We ran r2SCAN on cubic Zn$_{4}$Te$_{3}$S (P$\bar{4}$3m, cubic) and found that its mean atomic volume is 26.1 A^3/atom. When tetragonal AgCdGaTe$_{3}$ (I$\bar{4}$2d, tetragonal) is calculated with r2SCAN, the mean atomic volume is 32.2 A^3/atom. We ran r2SCAN on tetragonal La$_{3}$SnO$_{2}$ (I4/mmm, tetragonal) and found that its mean atomic volume is 23.8 A^3/atom. When orthorhombic CsZnBr$_{3}$ (Pnma, orthorhombic) is calculated with r2SCAN+rVV10, the mean atomic volume is 33.2 A^3/atom. We ran r2SCAN on Tl2ZnSnTe4 (I-42m) and found that its mean atomic volume is 32.8 A^3/atom. When tetragonal MgCd$_{2}$ZnTe$_{4}$ (I$\bar{4}$, tetragonal) is calculated with r2SCAN, the mean atomic volume is 33.1 A^3/atom. When trigonal HfCo$_{3}$Al$_{2}$ (P$\bar{3}$m1, trigonal) is calculated with r2SCAN, the mean atomic volume is 13.0 A^3/atom. When monoclinic strontium molybdate(VI) (SrMoO$_{4}$) (C2/m, monoclinic) is calculated with HSE06, the mean atomic volume is 19.1 A^3/atom. Measurements on SrMoO4 (I41/a) find a volume of 14.64 Å³/atom (298 K, diffraction). When hexagonal Zr$_{5}$Al$_{3}$C (P6$_{3}$/mcm, hexagonal) is calculated with r2SCAN, the mean atomic volume is 18.7 A^3/atom. When hexagonal YGa$_{3}$ (P6$_{3}$/mmc, hexagonal) is calculated with r2SCAN, the mean atomic volume is 19.2 A^3/atom. When tetragonal Zn$_{3}$BeS$_{4}$ (I$\bar{4}$2m, tetragonal) is calculated with r2SCAN+rVV10, the mean atomic volume is 18.0 A^3/atom. When orthorhombic Ga$_{3}$SiCN$_{3}$ (Pmn2$_{1}$, orthorhombic) is calculated with r2SCAN, the mean atomic volume is 11.1 A^3/atom. When monoclinic ZrSnF$_{6}$ (P2/c, monoclinic) is calculated with PBE0, the mean atomic volume is 15.1 A^3/atom. As measured, it has a volume of 13.83 Å³/atom (295 K, diffraction). We ran r2SCAN on triclinic Lu$_{4}$Zr$_{3}$O$_{12}$ (P$\bar{1}$, triclinic) and found that its mean atomic volume is 12.8 A^3/atom. We ran r2SCANh on cubic barium zinc tungstate (Ba$_{2}$ZnWO$_{6}$) (Fm$\bar{3}$m, cubic) and found that its mean atomic volume is 13.3 A^3/atom. When Ba2ZnWO6 (Fm-3m) is measured, the volume is 13.37 Å³/atom (diffraction). We ran r2SCAN on C14 HfFe2 (P63/mmc) and found that its mean atomic volume is 14.5 A^3/atom. When TbZrPt6 (Fm-3m) is calculated with r2SCAN, the mean atomic volume is 16.7 A^3/atom. We ran r2SCAN on orthorhombic MnCoAs (Pnma, orthorhombic) and found that its mean atomic volume is 13.3 A^3/atom. When monoclinic Au$_{3}$GeP$_{7}$ (P2$_{1}$/m, monoclinic) is calculated with r2SCAN, the mean atomic volume is 18.6 A^3/atom. When ZrOTe (P4/nmm) is calculated with r2SCAN+rVV10, the mean atomic volume is 20.0 A^3/atom. We ran r2SCAN on orthorhombic Fe$_{5}$Co$_{6}$Si (Immm, orthorhombic) and found that its mean atomic volume is 11.3 A^3/atom. We ran r2SCANh on cubic Mg$_{3}$ZnSe$_{4}$ (P$\bar{4}$3m, cubic) and found that its mean atomic volume is 25.4 A^3/atom. We ran r2SCAN+rVV10 on stannite Cu$_{2}$ZnSiTe$_{4}$ and found that its mean atomic volume is 26.2 A^3/atom. When zinc-blende cadmium(II) selenide (F$\bar{4}$3m, cubic) is calculated with r2SCAN+rVV10, the mean atomic volume is 28.4 A^3/atom. Measurements on CdSe (P63mc) find a volume of 28.05 Å³/atom (diffraction). We ran r2SCAN on tetragonal Ti$_{2}$Ag$_{5}$ (I4/mmm, tetragonal) and found that its mean atomic volume is 17.2 A^3/atom. When monoclinic AgZnInSe$_{3}$ (Cc, monoclinic) is calculated with r2SCAN+rVV10, the mean atomic volume is 25.8 A^3/atom. We ran r2SCAN+D4 on monoclinic Ge$_{2}$SiP$_{3}$ (C2/m, monoclinic) and found that its mean atomic volume is 21.3 A^3/atom. We ran PBE0 on CaNb2O4 (Pbcm) and found that its mean atomic volume is 12.4 A^3/atom. When it is measured, the volume is 12.55 Å³/atom (diffraction). When orthorhombic Sc$_{3}$TiN$_{4}$ (Cmmm, orthorhombic) is calculated with r2SCAN, the mean atomic volume is 10.8 A^3/atom. When Rb3YF6 (I4/mmm) is calculated with r2SCAN0, the mean atomic volume is 23.4 A^3/atom. Measurements on Rb3YF6 (I4/mmm) find a volume of 20.16 Å³/atom (diffraction). We ran r2SCAN+U on Zn2WO4 (C2/c) and found that its mean atomic volume is 13.4 A^3/atom. When hexagonal Ti$_{2}$Pd$_{3}$Pt$_{3}$ (P6$_{3}$/mmc, hexagonal) is calculated with r2SCAN, the mean atomic volume is 14.9 A^3/atom.